Measurements on GeSe2 (orthorhombic) find a density of 4.345 g/cm³. GeSe₂ (germanium diselenide) (R3̄m) was studied in rVV10, where its density equals 5.420 g/cm^3, its avg. NN distance rNN equals 2.639 Å, its a-axis lattice constant equals 3.724 Å, its c lattice constant equals 17.65 Å and its average of the 6 shortest interatomic distances from the Ge site equals 2.639 Å.
Experiment gives GaNbO4 (C2/m) a = 12.66, b = 3.792, c = 6.615 Å (diffraction, on the paper's own axes). GaNbO4 (C2/m) was studied in r2SCAN, where its density equals 5.040 g/cm^3, its avg. NN distance rNN equals 1.883 Å, its a-axis lattice constant equals 12.49 Å, its lattice parameter b equals 3.794 Å, its c lattice constant equals 6.622 Å and its β angle of the conventional unit cell equals 107.9 °.
Within HSE06, ordered Si₀.₅Ge₀.₅ (P6₃mc) is found to have a density of 3.914 g/cm^3, an avg. NN distance rNN of 2.400 Å, an a-axis lattice constant of 3.921 Å, a c lattice constant of 19.25 Å and an average of the 4 shortest interatomic distances from the Ge site of 2.403 Å.
GaHg₂CuTe₄ (Cm) was studied in r2SCAN, where its density equals 6.950 g/cm^3, its avg. NN distance rNN equals 2.654 Å, its a-axis lattice constant equals 16.54 Å, its lattice parameter b equals 4.433 Å, its c lattice constant equals 7.643 Å and its β angle of the conventional unit cell equals 117.0 °.